{"formula": "α-dysprosium(III) sulfide", "xc": "RPBE", "V/N [Å³ per atom]": 22, "experiment": "volume 21.40 Å³/atom (diffraction)"}
{"formula": "thorium(IV) nitride", "sg": "R3̄m, No. 166", "xc": "MS2", "V/N [Å³ per atom]": 17, "experiment": "volume 16.94 Å³/atom (diffraction)"}
{"formula": "bismuth oxyselenide", "sg": "I4/mmm, No. 139", "xc": "r²SCAN0", "V/N [Å³ per atom]": 18, "experiment": "volume 18.49 Å³/atom (diffraction)"}
{"formula": "In₂Ba₂Se₅", "sg": "Pbca, No. 61", "xc": "optB86b-vdW", "V/N [Å³ per atom]": 31, "experiment": "volume 30.57 Å³/atom (diffraction)"}
{"formula": "Mg3Cd", "sg": "P63/mmc", "xc": "optB88-vdW", "V/N [Å³ per atom]": 22}
{"formula": "MgCs₂Ge₃Se₈", "sg": "P2₁2₁2₁, No. 19", "xc": "r²SCAN+D3", "V/N [Å³ per atom]": 31, "experiment": "volume 30.95 Å³/atom (293 K, diffraction)"}
{"formula": "Sn₂BaS₅", "sg": "Pccn, No. 56", "xc": "r²SCAN0", "V/N [Å³ per atom]": 26, "experiment": "volume 25.21 Å³/atom (293 K, diffraction)"}
{"formula": "lithium perchlorate", "sg": "Pnma, No. 62", "xc": "HSE", "V/N [Å³ per atom]": 12, "experiment": "volume 12.05 Å³/atom (diffraction)"}
{"formula": "orthorhombic aluminum tungstate", "xc": "PBE+D3", "remark": "D3 may have made this false", "V/N [Å³ per atom]": 16}
{"formula": "zinc-blende AlP", "sg": "F-43m", "xc": "BEEF-vdW", "V/N [Å³ per atom]": 21}
{"formula": "InBiBa₂S₅", "sg": "Cmc2₁, No. 36", "xc": "r²SCAN", "V/N [Å³ per atom]": 28, "experiment": "volume 27.36 Å³/atom (293 K, diffraction)"}
{"formula": "lanthanum copper oxysulfide", "sg": "P4/nmm, No. 129", "xc": "r²SCAN0", "V/N [Å³ per atom]": 17, "experiment": "volume 17.00 Å³/atom (diffraction)"}
{"formula": "L21 SnMnPd₂", "xc": "r²SCAN0", "V/N [Å³ per atom]": 16, "experiment": "volume 16.25 Å³/atom (diffraction)"}
{"formula": "Cr₅B₃", "sg": "I4/mcm, No. 140", "xc": "AM05", "V/N [Å³ per atom]": 9, "experiment": "volume 9.18 Å³/atom (diffraction)"}
{"formula": "fcc cesium", "xc": "vdW-DF3-opt2", "V/N [Å³ per atom]": 105, "experiment": "Cs (Im-3m): volume 110.45 Å³/atom (5 K, diffraction)"}
{"formula": "LiNaHSiB₃O₈", "sg": "P2₁/c, No. 14", "xc": "LDA", "V/N [Å³ per atom]": 9, "experiment": "volume 9.90 Å³/atom (298 K, diffraction)"}
{"formula": "CuMg₂", "sg": "Fddd, No. 70", "xc": "r²SCAN+D4", "V/N [Å³ per atom]": 18, "experiment": "volume 18.22 Å³/atom (diffraction)"}
{"formula": "dinickel phosphide", "sg": "P6̄2m, No. 189", "xc": "revTPSS", "V/N [Å³ per atom]": 11, "experiment": "volume 11.17 Å³/atom (diffraction)"}
{"formula": "Fe2P-type Pt₂Ge", "xc": "optB86b-vdW", "V/N [Å³ per atom]": 16}
{"formula": "diopside (CaMgSi2O6)", "sg": "C2/c", "xc": "HSEsol", "V/N [Å³ per atom]": 11, "experiment": "volume 10.97 Å³/atom (diffraction)"}
{"formula": "trigonal strontium digermanide", "xc": "vdW-DF-cx", "V/N [Å³ per atom]": 25, "experiment": "volume 25.11 Å³/atom (diffraction)"}
{"formula": "C15 Cr₂Nb", "xc": "MS2", "V/N [Å³ per atom]": 14, "experiment": "volume 14.13 Å³/atom (diffraction)"}
{"formula": "Nb3Se5Cl7", "sg": "P21/m", "xc": "GGA-PBEsol", "V/N [Å³ per atom]": 26, "experiment": "volume 24.81 Å³/atom (diffraction)"}
{"formula": "cubic vacancy-ordered double perovskite rubidium hexaiodotellurate", "xc": "optB88-vdW", "V/N [Å³ per atom]": 44}
{"formula": "ZnCs₂Ge₃S₈", "sg": "P2₁/c, No. 14", "xc": "GGA-PBE", "V/N [Å³ per atom]": 31, "experiment": "volume 27.55 Å³/atom (293 K, diffraction)"}
{"formula": "SrLiBO₃", "sg": "P2₁/c, No. 14", "xc": "PBE+D3", "V/N [Å³ per atom]": 12, "experiment": "volume 11.64 Å³/atom (diffraction)"}
{"formula": "chalcopyrite copper gallium sulfide", "xc": "HSE", "V/N [Å³ per atom]": 19, "experiment": "volume 18.72 Å³/atom (diffraction)"}
{"formula": "orthorhombic yttrium fluoride", "xc": "B3LYP", "V/N [Å³ per atom]": 13, "experiment": "volume 11.96 Å³/atom (diffraction)"}
{"formula": "CaSnSiO5", "sg": "C2/c", "xc": "vdW-DF3-opt2", "V/N [Å³ per atom]": 12, "experiment": "volume 12.16 Å³/atom (diffraction)"}
{"formula": "orthorhombic lithium borohydride", "xc": "RPBE", "remark": "it relaxed far from the starting structure", "V/N [Å³ per atom]": 10}
{"formula": "wurtzite-derived beryllium silicon nitride", "xc": "rVV10", "V/N [Å³ per atom]": 9, "experiment": "volume 8.36 Å³/atom (diffraction)"}
{"formula": "half-Heusler SnPdHf", "sg": "F4̄3m, No. 216", "xc": "HSEsol", "V/N [Å³ per atom]": 20, "experiment": "volume 20.83 Å³/atom (diffraction)"}